Calculated properties

We ran r²SCAN on Nb2Co3Ga (P63/mmc) and found that its theoretical density is 8.72 g/cm³, its decomposition energy (negative if stable) is 55 meV/atom, its atomisation energy per atom is 5.20 eV/atom and its DOS at EF is 0.70 per eV per atom. When UAlGe2 (P4/mmm) is calculated with r²SCAN, the shear modulus μ is 62 GPa and the E is 152 GPa. When Bi6TaO12 (R-3) is calculated with r²SCAN, the cell volume per atom is 15.3 Å³ per atom. In the lab, SiC (P63mc) shows a band gap of 3.0 eV (6H, 300 K). When moissanite-6H (SiC) is calculated with optB86b-vdW, the calculated band gap is 2.06 eV. When Sr3Fe2MoO9 (P21/c) is calculated with r²SCAN+U, the maximum local magnetic moment is 3.85 μ_B, the magnetization is 0.00 T and the lowest energy among non-FM spin configurations, referenced to FM is -234 meV per magnetic atom. We ran r²SCAN on BaIn2 (Imma) and found that its 300 K resistivity of 8-nm-wide square nanowires from r2SCAN, corrected for spin-orbit interaction where applicable is 64.5 micro-ohm cm, its electron transport relaxation time τtr at 300 K (Drude model, r2SCAN, incl. any SOC correction) is 22.8 fs, its electrical resistivity due to phonon scattering at 77 K in the Ziman approximation, using r2SCAN with any correction for spin-orbit interaction is 9.51 micro-ohm cm, its plasma energy ħω_p calculated with r2SCAN, including any SOC shift is 2.19 eV, its r2SCAN phonon-limited temperature coefficient of resistivity α at 300 K with any correction for spin-orbit coupling is 0.343 % per K and its ratio of the largest to the smallest principal resistivity is 2.32. When CsZnAuSe2 (Cmme) (temperature: 900, bands: hse06, doping: 19) is calculated with Boltzmann transport at a constant relaxation time (r²SCAN's bands fitted to HSE06's, with spin-orbit coupling), the thermoelectric power from the band structure alone for 10¹⁹ holes/cm³ at 900 K is 476 μV K⁻¹, the conductivity effective mass m*c for 10¹⁹ cm⁻³ p-type doping at 900 K is 0.83 m0, the p-type complexity factor Nv*K* at 900 K and p = 10¹⁹ cm⁻³ is 2.1, the p-type PF_max (900 K, τ = 10 fs) is 33.3 μW/(cm K²), the p-type PF_max (best axis, 900 K, τ = 10 fs) is 81.6 μW/(cm K²) and the p-type PF_best/PF_worst at 900 K and the optimal doping for the best axis is 8.8. In experiments on Zr2Pd (I4/mmm), the volume is 19.87 Å³/atom (diffraction). We ran r²SCAN on Zr2Pd (Cmcm) and found that its cell volume per atom is 20.0 Å³ per atom. We ran r²SCAN+rVV10 on NbSe3 (P21/m) and found that its majority-minus-minority spin polarisation of the current is 0.00 %, its rms Fermi velocity is 3.92 10⁵ m/s, its min. plasma freq. over all directions is 0.48 eV, its resistivity–mean free path product is 64.4 10⁻¹⁶ Ω m², its resistivity times electron mean free path along the axis where the product is smallest is 24.5 10⁻¹⁶ Ω m² and its worst-axis ρλ product is 731.1 10⁻¹⁶ Ω m². We ran HSE06 on Na2Zn11Mo12O48 (P1) and found that its cell volume per atom is 14.7 Å³ per atom. We ran r²SCAN on Ba2Mg(BO3)2 (R-3m) and found that its heat of formation is -3.02 eV/atom. When Ca3Tl4 (R-3) is calculated with anisotropic Eliashberg theory in r²SCAN, the anisotropic Migdal–Eliashberg critical temperature Tc calculated with r²SCAN is 1.2 K. When TlPr3O6 (021) (Cmc21) is calculated with r²SCAN (remark: may be polar), the surface energy per unit area is 1.16 J/m². Experimentally, LuVO4 (I41/amd) has a band gap of 3.8 eV (single crystal). When zircon-type LuVO4 is calculated with G0W0 with spin-orbit coupling, the calculated band gap is 5.28 eV. We ran HSEsol on MgZnS2 (Pna21) and found that its cell volume per atom is 20.8 Å³ per atom. When In3GaSb4 (I-42m) is calculated with r²SCAN+rVV10 with the gap of HSE06, with independent particles, the Im(ñ) of the film at 365 nm is 1.84 and the refractive index n of the film at 365 nm is 3.91.